## tetragonal Rb2PbSnCl6 [No. 123]
HSE06@PBE results
computed band gap: 1.94 eV

## zinc-blende AlAs [F-43m]
rSCAN results
computed band gap: 1.80 eV
expt.: band gap = 2.16 eV (cubic, indirect)

## tetragonal Cu2ZnSnSe4 [No. 121], -1.6% (001) biaxial strain
PBEsol results
computed band gap: 0.00 eV
expt.: unstrained Cu2ZnSnSe4 (tetragonal (kesterite or stannite), I-4): band gap = 0.95 eV (300 K, spectroscopic ellipsometry)

## tetragonal Hf3GeO8 [No. 115]
r2SCAN0 results
computed band gap: 3.67 eV

## Ba3SrTa2O9 [P-3m1]
PBEsol results
computed band gap: 3.43 eV

## tetragonal InGaP2 [No. 115], in the InGaAs2 lattice
HSE06 results
computed band gap: 1.11 eV
expt.: unstrained InGaP2 (alloy, F-43m): band gap = 1.9 eV (295 K)

## Si-XII, -1% (0001) biaxial strain
SCC-DFTB (tight binding) results
computed band gap: 0.62 eV
expt.: unstrained Si (diamond cubic, Fd-3m): band gap = 1.1 eV

## Ta5MoN6 [P-6m2], +1.2% biaxial strain in the (0001) plane
r2SCAN results
computed band gap: 0.00 eV